Simulation summary

Task: estimate the DFT-r2SCAN result for Gd2 O5 Pd2 [P4$_{2}$/m].
Answer: mean atomic volume 12.8 Å³ per atom

In the lab, MoO2 (P21/c) shows a volume of 10.83 Å³/atom (diffraction).
Task: estimate the DFT-r2SCAN result for monoclinic MoO2 [P21/c].
Answer: mean atomic volume 10.9 Å³ per atom